Simulation summary

[r2SCAN] ZrMoN2 (P-6m2): atomic volume = 10.9 Å^3/atom
[r2SCAN] Mn3Si4 (I4/mmm): atomic volume = 10.8 Å^3/atom
[r2SCAN] Nb5Ge4 (Pnma, no. 62): atomic volume = 16.8 Å^3/atom
[r2SCAN] BaAg3Si (P4/nmm, no. 129): atomic volume = 23.2 Å^3/atom
[r2SCAN] LiSi2N3 (Cmc21, no. 36): atomic volume = 9.7 Å^3/atom
[r2SCAN] Pd2Te (Pnma, no. 62): atomic volume = 18.5 Å^3/atom
[LDA] LaPdIn2 (Cmcm, no. 63): atomic volume = 22.3 Å^3/atom; vs lab value: volume = 23.24 Å³/atom (diffraction)
[r2SCAN] LiPd (P-6m2): atomic volume = 13.7 Å^3/atom; vs lab value: volume = 13.70 Å³/atom (diffraction)
[r2SCAN] RhIr3 (P-6m2, no. 187): atomic volume = 14.1 Å^3/atom
[r2SCAN] Tl2Ag2GeTe4 (Fmm2): atomic volume = 30.7 Å^3/atom
[PBEsol] Zn8Ga15ZrO32 (R-3m, no. 166): atomic volume = 10.6 Å^3/atom
[r2SCAN] TaGa (Pnma): atomic volume = 16.2 Å^3/atom
[r2SCAN+rVV10] CuCdAlTe3 (C2221): atomic volume = 29.4 Å^3/atom
[r2SCAN] Pd6CuTe (Fm-3m, no. 225): atomic volume = 15.4 Å^3/atom
[r2SCAN] ArEr9Ni18Al27 (P6/mmm, no. 191), nonmagnetic calculation: atomic volume = 15.4 Å^3/atom
[HSE06] AgBi5Nb4O18 (Cm): atomic volume = 13.8 Å^3/atom